First-principles data

When Sc2O3 (scandium oxide) (space group R-3c, No. 167) (same cell size and shape as Ga2O3) is calculated with DFT (PBEsol), the min. optical phonon freq. at Γ (imag. as negative) is 197.9 1/cm, the mean clamped-ion dielectric constant is 4.889, the n_∞ (orientational average) is 2.211 and the birefringence Δn (n_e − n_o) is -0.090. In the lab, unstrained Sc2O3 (Ia-3) shows an electronic permittivity of 3.96 (square of refractive index) and a refractive index of 1.88 (at 550 nm).

We ran DFT (PBEsol) on Au9InSn2 (space group P2, No. 3) and found that its V/N is 18.3 Å³/atom.

When CrO3 (chromium trioxide) (space group Ama2, No. 40) (ε = +1.5% along [001], all other strain components zero) is calculated with PBE+D3(BJ), the static dielectric constant ε_0 is 6.5.

When La2InAl2Sb (space group Imm2, No. 44) (-3% (001) biaxial strain, out-of-plane dimension fixed) is calculated with DFT (PBE), the ΔE vs. the undeformed cell is 20.57 meV atom⁻¹ and the average in-plane stress (tensile positive) is -4.308 GPa.

When h-BN (space group P63/mmc) (+1% uniaxial strain along [0001]) is calculated with optB88-vdW, the V/N is 9.1 Å³/atom. When unstrained BN (P63/mmc) is measured, the volume is 9.04 Å³/atom (diffraction).

When ordered W0.5Mo0.5S2 (space group R3m, No. 160) (uniaxially strained by -0.75% along [1-100]) is calculated with PBE+D3(BJ), the V/N is 17.2 Å³/atom.

When MnS2 (manganese disulfide) (space group Fd-3m, No. 227) (ferromagnetic) is calculated with DFT (PBE), the V/N is 18.7 Å³/atom. In experiments on MnS2 (Pa-3), the volume is 18.76 Å³/atom (diffraction).

When ordered Ga0.5Al0.5P0.25As0.75 (space group P-4m2, No. 115) (biaxially strained by +1% in the (001) plane) is calculated with DFT (PBEsol) (remark: doubtful), the static dielectric constant ε_0 is 13.2.

We ran SevenNet-l3i5 (machine-learned potential) on LiAu2 (space group P-3m1) (+3.6% biaxial strain in the (0001) plane) and found that its min. optical phonon freq. at Γ (imag. as negative) is 47.81 1/cm.

When 2H-tin disulfide (space group P-3m1, No. 164) (biaxially strained by -3.6% in the (0001) plane) is calculated with PBE+D3(BJ), the strain perpendicular to the (0001) plane is 2.886 %.

When Chevrel-phase NaMo6Se8 is calculated with MACE-MPA-0 (machine-learned potential), the V/N is 21.5 Å³/atom. Experimentally, NaMo6Se8 (R-3) has a volume of 20.66 Å³/atom (300 K, diffraction).

We ran HSE06 hybrid DFT on BiSbTe3 (space group Cm) (remark: doubtful: it includes the strain energy of another functional's geometry) and found that its E − E(C2/m order, 56% unlike pairs) is 2.798 meV atom⁻¹.

We ran r2SCAN meta-GGA on AlYO3 (space group P3m1, No. 156) and found that its V/N is 12.2 Å³/atom. In experiments on AlYO3 (P63/mmc), the volume is 12.34 Å³/atom (diffraction).

We ran DFT (PBEsol) on YAlN2 (space group I4_1/amd, No. 141) and found that its mass per unit volume is 5.096 g/cm^3, its average nearest-neighbor distance is 2.041 angstrom, its a-axis lattice constant is 4.684 angstrom, its unit cell dimension c is 8.549 angstrom and its mean distance d_avg of the 6 nearest atoms from the Al site is 2.215 angstrom.

When TiO2 (titanium dioxide) (space group P3_121, No. 152) is calculated with DFT (PBE), the V/N is 19.1 Å³/atom. Experiment gives TiO2 (P42/mnm) a volume of 10.40 Å³/atom (diffraction).

We ran DFT (PBEsol) on La2S2Te (space group I4/mmm) and found that its electron effective mass m* is 0.38 mₑ.

When Hf2Ag (space group I4/mmm) is calculated with DFT (PBEsol), the formation enthalpy is -0.14 eV atom⁻¹.

When Zn4SnSiO8 (space group F-43m) (+3.6% shear strain between [110] and [001]) is calculated with HSEsol, the theoretical minimum direct band gap is 3.186 eV.

We ran PBE+D3(BJ) on GaSb (gallium antimonide) (same cell size and shape as InSb) (remark: doubtful) and found that its isotropic Poisson ratio (VRH) is 0.049. Experimentally, unstrained GaSb (zincblende, F-43m) has a Poisson's ratio of 0.31.

When Ca3SiSe (space group P3m1) is calculated with rev-vdW-DF2, the V/N is 28.0 Å³/atom.

We ran HSE06 hybrid DFT on Cd2HgSTe2 (space group Imm2, No. 44) (uniaxially strained by +1.6% along [001]) and found that its theoretical minimum direct band gap is 0.611 eV.

When ordered MgS0.5Se0.5 (space group P3m1, No. 156) is calculated with PET-OMat-S (machine-learned potential), the V/N is 25.0 Å³/atom.

We ran PET-OMat-S (machine-learned potential) on AlBAs2 (space group Pmma) (remark: doubtful: it includes the strain energy of another functional's geometry) and found that its formation enthalpy is 0.39 eV atom⁻¹.

When ordered Sn0.4Si0.6 (space group Imm2, No. 44) (same cell size and shape as Ge2Si3) is calculated with optB88-vdW (remark: doubtful), the density of electronic states g(E) within roughly 0.2 eV on either side of the Fermi level is 0.047 states/eV per atom.